formula & space group & case & method & remark & result & measured \\
\hline
LaMgPd & P-62m & - & r²SCAN & - & formation energy -0.66 eV per atom & - \\
KAu2Cd3 & C2/m & - & r²SCAN & - & shear modulus 8 GPa; Young's modulus 23 GPa & - \\
UZrN2 & R-3m & neutral missing nitrogen atom, N-rich limit & r²SCAN & - & formation energy 4.47 eV & - \\
BaMg6Zn4 & P-6m2 & - & r²SCAN & - & formation energy -0.14 eV per atom & - \\
TaFeSi & Pnma & - & r2SCAN+rVV10 & - & elongation of the equilibrium shape 1.03; flatness of the equilibrium shape 1.05; share of the equilibrium shape on its main form of face 36 %; mean surface energy of the equilibrium shape 2.771 J/m²; formation energy of a 5 nm particle -0.244 eV per atom; sphericity of the equilibrium shape 0.94 & - \\
NbW3Mo2 & Imma & - & r²SCAN & - & formation energy -0.06 eV per atom & - \\
Sr3Bi5 & Fdd2 & (101) surface & r²SCAN & - & surface energy 0.41 J/m² & - \\
MnPd8Te2 & C2/m & - & r²SCAN & - & shear modulus 23 GPa; Young's modulus 65 GPa & - \\
Ra5V3O12F & P63/m & - & r2SCAN+rVV10 & - & magnetic moment 0.00 μB per atom & - \\
InNbO4 & P2/c & ion: O, by: vacancy, directions: 3 & r2SCAN (on a learned potential's structures, which DFT didn't relax again where its forces were small, with any size correction from that potential's own relaxations) & here with no correction for the supercell's size & migration barrier for O by vacancies in all three directions 1.72 eV & - \\
PmMn2O6 & P-31m & - & r²SCAN & - & bulk modulus 165 GPa & - \\
CuNb4Te2Se6 & C2/m & - & r²SCAN & - & calculated band gap 0.00 eV & - \\
(0 1 0) NbW4 surface & C2/m & - & r²SCAN & - & surface energy 3.29 J/m² & - \\
CdAlSbSe & I212121 & - & r²SCAN & - & magnetic moment 0.00 μB per atom & - \\
InN & - & non-spin-polarized & r²SCAN & - & formation energy -0.10 eV per atom & InN (wurtzite, P63mc): formation enthalpy -21 kJ/mol (298 K) \\
Ag2ZnF4 & Pbam & - & r2SCAN+rVV10 & - & formation energy -1.80 eV per atom & - \\
La2Zn6Si3 & P-62m & - & r²SCAN & - & volume 18.6 Å³ per atom & - \\
(0 0 1) Bi2S2ICl surface & Pmm2 & - & r2SCAN+D4 & - & surface energy 0.13 J/m² & - \\
Hf2Al5Ge & P4/mmm & - & r²SCAN & - & shear modulus 91 GPa; Young's modulus 216 GPa & - \\
(11-20) Mg2IrAl3 surface & P63/mmc & - & r²SCAN & - & work function 3.98 eV & - \\
La2Te5 & Cmcm & - & r2SCAN+D4 & - & elongation of the equilibrium shape 1.03; flatness of the equilibrium shape 3.54; share of the equilibrium shape on its main form of face 62 %; mean surface energy of the equilibrium shape 0.29 J/m²; formation energy of a 5 nm particle -1.318 eV per atom; sphericity of the equilibrium shape 0.69 & - \\
Rb2LiDyBr6 & Fm-3m & - & r2SCAN+rVV10 & - & volume 31.9 Å³ per atom & Rb2LiDyBr6 (I4/mmm): volume 32.70 Å³/atom (diffraction) \\
(0 0 1) Nb5Ir7 surface & Pmm2 & - & r²SCAN & - & surface energy 2.52 J/m² & - \\
Hg3CdSe4 & Pmn21 & Hg vacancy & the study of a defect in HSE06 (with r2SCAN+rVV10's lattice and size correction) & - & defect's donor level by HSE06, below the conduction-band bottom 0.02 eV; defect's deepest level by HSE06, from the nearer band edge 0.02 eV & - \\